Simulation summary

We ran vdW-DF-C09 on the (100) surface of TaNb (P21/m) (11.2 Å film) and found that its work function is 3.56 eV. We ran PBE+D3 on GePbSi2C3Sn (Cm) (remark: doubtful: it includes the strain energy of another functional's geometry) and found that its formation energy is 0.64 eV per atom. When ordered Hf$_{0.5}$Ti$_{0.5}$Si$_{2}$ (Amm2) is calculated with vdW-DF (remark: doubtful: it includes the strain energy of another functional's geometry), the formation energy is -0.37 eV per atom. When the (0001) facet of α-Ti (slab thickness = 4.6 Å) is calculated with RPBE, the calculated band gap is 0.00 eV. Experimentally, bulk Ti (P63/mmc) has a band gap of 0 eV (a metal, no gap). We ran DFT-PBE on PbSiGe2 (P3m1) and found that its formation energy is 0.26 eV per atom. We ran r2SCAN+D3(BJ) on an ultrathin sheet of BiSb$_{3}$Se$_{2}$Te$_{4}$ (Pm) (thickness 1 layer) (remark: doubtful: it includes the strain energy of another functional's geometry) and found that its formation energy is -0.14 eV per atom. We ran DFT-PBE on the (11$\bar{2}$0) facet of ordered ZnS$_{0.5}$Se$_{0.5}$ (R3m) (slab thickness = 5.9 Å) and found that its mean distance to the nearest neighbour is 2.335 Å, its distance between the film's outermost nuclei is 4.374 Å and its shortest distance between two atoms is 2.277 Å. We ran PBE+D3(BJ) on an ultrathin sheet of ordered AlSe$_{0.5}$S$_{0.5}$ (P6$_{3}$mc) (2-layer slab) and found that its calculated smallest direct gap is 2.534 eV. When MgCd$_{2}$C$_{3}$N$_{6}$ (C2/m) is calculated with HSE06@PBE, the calculated band gap is 3.60 eV. When HfTi2NbO8 (C222) is calculated with DFT-PBE, the mean distance from Nb to its 6 nearest neighbours is 2.001 Å. When Cd substituting for La in LaFeO3 (R-3c) (12.5% Cd) is calculated with DFT-PBE, the density of states within about 0.4 eV of the Fermi level is 0.482 states/eV per atom, the spin polarisation near the Fermi level is -60.44 %, the net spin moment of the cell is 24.68 μB and the largest spin moment on one atom is 2.978 μB. When Mn-site Co (CoMn) in Cu3Au-type MnNi$_{3}$ (1 out of 8) is calculated with DFT-PBE, the net spin moment of the cell is 40.45 μB and the largest spin moment on one atom is 3.292 μB.